Computed values

According to Tersoff (force field), GeSi5 (C2/m) (+1% uniaxial strain along [010]) has an E_strain of 0.903 meV per atom and a uniaxial stress (tension positive) of 1.419 GPa.
Measurements on BeF2 (P3121) find a = 4.739, c = 5.188 Å (single crystal, 100 K, single-crystal X-ray diffraction). Measurements on BeF2 (amorphous, glass) find a density of 1.982 g/cm³. According to DFT (PBE), α-quartz BeF2 (P3121) has a lattice parameter a of 4.831 Å, a unit-cell edge length c of 5.287 Å, a ρ of 2.192 g/cm3, an average distance from each atom to its closest neighbor of 1.563 Å and a d_min(Be–any atom) of 1.563 Å.
In the lab, PbCu2O2 (C2/c) shows a volume of 15.08 Å³/atom (diffraction). According to r2SCAN meta-GGA, PbCu2O2 (C2/c) has a cell volume per atom of 15.1 A^3/atom.
At the DFT (PBEsol) level, Cd4ZnTe5 (Cm) (-1.5% biaxial strain in the (001) plane) shows a cell volume per atom of 32.1 A^3/atom.
At the DFT (PBEsol) level, CuPt-ordered Ga2PAs (R3m) (-1% biaxial strain in the (0001) plane) shows a lattice parameter a of 3.883 Å, a unit-cell edge length c of 19.31 Å, a ρ of 4.847 g/cm3, an average distance from each atom to its closest neighbor of 2.370 Å, a distance from gallium to the closest atom in its first coordination shell of 2.352 Å and a longest Ga–neighbour distance in the first coordination sphere of 2.446 Å.
At the MACE-MPA-0 (machine-learned potential) level, AlInPSb (R3m) shows a cell volume per atom of 27.9 A^3/atom.
According to GLLB-SC, PbCdTe2 (P3m1) has a theoretical min. direct gap of 2.071 eV.
At the mBJ level, Hg3S2Se (P3m1) (on the lattice of Cd3S2Se) shows a theoretical min. direct gap of 0.281 eV.
According to r2SCAN+rVV10, SrFeCO2 (P4/mmm) (+0.75% uniaxial strain along [001]) has an average DOS within approximately ±0.2 eV of the Fermi level of 0.227 states/eV per atom, a spin polarization near E_F of 14.95 % and a largest local magnetic moment (spin contribution) of 2.924 μ_B.
At the DFT (PBEsol) level, LiCo4PBi2 (P4/mmm) (remark: doubtful) shows a net spin moment of 0.05 μB/atom.
At the DFT (PBE) level, Mo2CB (R-3m) shows an average DOS within approximately ±0.2 eV of the Fermi level of 0.383 states/eV per atom and an average Fermi velocity of 3.993 10⁵ m/s.
According to DFT (PBE), Ca2SbPO6 (Fm-3m) has a theoretical E_gap of 2.03 eV.
As measured, AlN (P63mc) has a volume of 10.43 Å³/atom (diffraction). At the AM05 level, AlN shows a cell volume per atom of 10.5 A^3/atom.
According to DFT (PBEsol), Zn2C (Fm-3m) has a cell volume per atom of 11.2 A^3/atom.
According to DFT (PBE), PbSc2S4 (Pnma) (+3% uniaxial strain along [001], other dimensions held) has an average distance from each atom to its closest neighbor of 2.665 Å, a distance from scandium to the closest atom in its first coordination shell of 2.579 Å and a longest Sc–neighbour distance in the first coordination sphere of 2.693 Å.
According to DFT-LDA, ScBAlN3 (P3m1) (remark: doubtful: the gap is so narrow that the bands may be inverted) has a m_h* (harmonic average over directions) of 0.474 mₑ.
Experiment gives AlScO3 (Pnma) a volume of 9.30 Å³/atom (293 K, diffraction). At the PW91 level, AlScO3 (Pm-3m) shows a cell volume per atom of 9.7 A^3/atom.
At the DFT (PBE) level, a sheet of VSeTe shows a net spin moment of 0.31 μB/atom.
At the DFT (PBEsol) level, AlGaBiInSb4 (Aem2) shows an average DOS within approximately ±0.4 eV of the Fermi level of 0.265 states/eV per atom and a total energy with respect to the I-4-ordered phase of -0.505 meV per atom.
At the DFT-LDA level, ordered Sn0.25Ge0.625Si0.125 (R3m) (-1% biaxial strain in the (0001) plane) shows an average DOS within approximately ±0.2 eV of the Fermi level of 0.147 states/eV per atom.
According to DFT-LDA, CsBa2PBr2 (P-6m2) (remark: without LO-TO splitting) has a highest Γ-point phonon frequency of 240 1/cm.
Measurements on MoP (P-6m2) find a volume of 14.35 Å³/atom (diffraction). At the r2SCAN meta-GGA level, MoP (P-6m2) shows a cell volume per atom of 14.4 A^3/atom.
Measurements on Se (P3221) find a volume of 27.26 Å³/atom (diffraction). At the r2SCAN meta-GGA level, t-Se shows a cell volume per atom of 29.0 A^3/atom.
According to DFT (PBEsol), Mg5AgAuZn5 (Pm) (-1% biaxial strain in the (010) plane) has a cell volume per atom of 17.5 A^3/atom.
At the r2SCAN+D3(BJ) level, Pt4S3Se4Te (Cm) shows a ρ of 8.795 g/cm3, an average distance from each atom to its closest neighbor of 2.401 Å, a lattice parameter a of 26.43 Å, a cell parameter along the b axis of 3.632 Å, a unit-cell edge length c of 5.205 Å and a lattice parameter β (conventional cell) of 93.83 deg.
According to SevenNet-l3i5 (machine-learned potential), chalcopyrite GaCuSe2 (I-42d) has a lowest ω_opt(Γ) (< 0 if imaginary) of 59.79 1/cm.
According to PET-OMat-S (machine-learned potential), Be3HgS2Te2 (P3m1) (remark: doubtful: it relaxed to a cell whose proportions differ from the given one's by over 8%) has a cell volume per atom of 24.2 A^3/atom.
At the DFT (PBEsol) level, Na3Li2F5 (R-3m) shows a theoretical min. direct gap of 6.806 eV.
According to r2SCAN meta-GGA, SnCuAuAg (P3m1) (-3% biaxial strain in the (0001) plane) has an ε_⊥ (normal to the (0001) plane) of 3.944 %.
In the lab, CuAl2 (I4/mcm) shows a bulk modulus of 113.4 GPa (4.2 K, ultrasonic pulse-echo). At the DFT (PBEsol) level, CuAl2 (I4/mmm) shows a bulk elastic modulus of 104 GPa.
According to vdW-DF-C09, SnPb4Se4Te (R3m) has a cell volume per atom of 29.7 A^3/atom.
According to r2SCAN+D3(BJ)-ATM, ScIn2AlN4 (C2) has a m_h* (harmonic average over directions) of 0.716 mₑ and a total energy with respect to the Pmmm-ordered phase of -25.51 meV per atom.